Compound  Space group  System  Theory  Volume [Å³ per atom]  measured
Ti2Se  P63/mmc  -1.2% biaxial strain in the (0001) plane  LAK  18  unstrained Ti2Se (Pnnm): volume 16.46 Å³/atom (diffraction)
AgAuTe2  C2/m, #12  -  vdW-DF3-opt1  26  -
alpha-silicon nitride  P31c, #159  -  DFT (r2SCAN)  10  volume 10.49 Å³/atom (diffraction)
N4NbSc3  Cmmm, #65  -  hybrid DFT (HSE06)  11  -
I6Rb2Se  Fm-3m, #225  -  DFT (PBEsol)  40  -
Mo2Nb2Se5Te3  P3m1, #156  -  rVV10  24  -
F6Tl2Zr  P-3m1, #164  (0001) in-plane biaxial strain of +2%  SevenNet-l3i5 (machine-learned potential)  20  -
Br6LiRb2Rh  P-3m1, #164  +1% uniaxial strain parallel to [11-20]  SevenNet-0+D3(BJ) (machine-learned potential)  29  -
AlIn2N5Sc2  R3m, #160  -  BEEF-vdW  12  -
ScNiAs  F-43m  -0.5% biaxial strain in the (001) plane  DFT (r2SCAN)  16  -
In3GaP3As  Pm  at 2 GPa  DFT-LDA  24  -
Ba4SeTe3  Cmmm, #65  (001) in-plane biaxial strain of -1.6%  DFT (r2SCAN)  41  -
Ti3Mo2Al  P4/mmm  -  DFT (r2SCAN)  16  -
Sr2Al3Ge  R-3m  -  DFT-LDA  22  -
Hf2N2O  I4/mmm, #139  -  PET-OMAD-S (machine-learned potential)  17  -
GaInN2  Pmc21, #26  -  DFT-LDA  13  -
BaMg2Cu2  I4/mmm  -1.5% uniaxial strain along [001]  PET-OMat-S (machine-learned potential)  24  -
GeHf  Pnma, #62  -  PET-MAD-S 1.6 (machine-learned potential)  18  -
Cu2HgZrSe2Te2  Fmm2  -  Hartree-Fock  33  -
AlIn3Te6  R3, #146  -  PBEsol+D3  30  -
Cu4Ni  I4/m, #87  -  hybrid DFT (HSE06)  12  -
LaPtNiSi  R3m  -  DFT-LDA  18  -
AgSn2Sb  R3m  -  DFT (r2SCAN)  27  -
Zn2TeSe  Cm  -  DFT (PBEsol)  30  -
InGaAl2Sb2As2  Cm  -  DFT (PBEsol)  27  -
AgSSeY  Cmm2, #35  +0.75% uniaxial strain parallel to [010]  DFT (PBEsol)  22  -
Cu2InPSe4  I-42m, #121  -  r2SCANh  24  -
F3KLi2  Immm, #71  -  SevenNet-l3i5 (machine-learned potential)  12  -
Nb2Si6W  C222, #21  -  PET-MAD-S 1.6 (machine-learned potential)  14  -
Ag2FrRbTe2  C2/m, #12  -  DFT (r2SCAN)  37  -
CNTi8  Fm-3m, #225  -  DFT (r2SCAN)  15  -
MgCd3F8  Immm  -  DFT (PBEsol)  14  -